At the r2SCAN+D3(BJ) level, monoclinic ordered Hf0.75Ti0.25S0.5Se1.5 [C2/m, #12] shows a V/N of 24 Å³/atom. According to r2SCAN, aluminum at the zinc position (site 6 of 7) in monoclinic ordered Cd0.125Zn0.875Te [Cm, #8] (on 1 of 21 sublattice sites) (remark: doubtful) has a substitutional energy of 1.4 eV. At the HISS level, tetragonal SrGaAlSe4 [P4/nbm, #125] shows a theoretical minimum direct band gap of 3.459 eV. As measured, bulk BaZnOS (Cmcm) has a band gap of 3.9 eV (powder, diffuse reflectance). According to HSE06, the (11-20) surface of BaZnOS [P3m1] (8.0 Å film) has a theoretical band gap Eg of 3.6 eV. At the HSE06 level, a (10-10)-oriented hexagonal Hf3Ir3GaGe2 surface [P-62m, #189] (22.5 Å slab) shows a theoretical band gap Eg of 0.0 eV. According to r2SCAN, a neutral Sb-on-In antisite (site 3 of 4) in In4Al4As5Sb3 [Cm] (32-atom cell, from the pure elements) (remark: doubtful) has a ΔEf of 2.0 eV. At the PBEsol level, Cu substituting for In (6-fold site) in Pt2In3 [P-3m1] (1 in 18) (remark: doubtful) shows a substitutional energy of 0.8 eV. According to rVV10, a sheet of ScTeSe4 [C2/m] (3 layers) (remark: doubtful: the cells may differ in a second way, such as a distortion that only some of them made, so their differences needn't come from the stated change) has a cleaving energy of 0.4 J m-2. According to HISS, zirconium at the hafnium position in tetragonal SrHfIr2Al [I-4m2, #119] (on 1 of 5 sublattice sites) has a DOS within ~0.4 eV of EF of 0.408 states/eV per atom. According to PBEsol, the (110) surface of Sc3Ru2Ni [P4/mmm] (6.7 Å film) has a work function Φ of 4.2 eV. According to WC, a neutral In-on-Au antisite (site 1 of 5) in Au12CuIn3 [P4/mmm] (32-atom cell, from the pure elements) (remark: doubtful: it includes the strain energy of another functional's geometry) has a ΔEf of -0.4 eV. At the HSE06 level, a neutral B-on-Fe antisite in FeAl2B2 [P4/mbm] (40-atom cell) shows a DOS within ~0.4 eV of EF of 0.155 states/eV per atom, a spin polarization ratio near the Fermi energy of 1.15 %, a net magnetic moment of the simulation cell (spin only) of 7.167 μ_B and a maximum local spin moment of 1.711 μ_B. According to r2SCAN, trigonal ordered PdTeSe0.5S0.5 [P3m1, #156] (remark: doubtful: it includes the strain energy of another functional's geometry) has a heat of formation of -0.3 eV/atom. At the PET-OMAD-S (machine-learned potential) level, tetragonal NbZnGa [P4/nmm, #129] shows a frequency of the lowest Γ-point optical mode (negative values denote imaginary frequencies) of 69.29 cm⁻¹. According to HSE06, S substituting for O (site 1 of 6) in Y4Zr3O12 [P-1] (1 in 24) has a substitutional energy of 3.5 eV. According to optB88-vdW, rhombohedral ordered Ga0.25Al0.75P0.25Sb0.75 [R3m, #160] has a DOS within ~0.4 eV of EF of 0.064 states/eV per atom.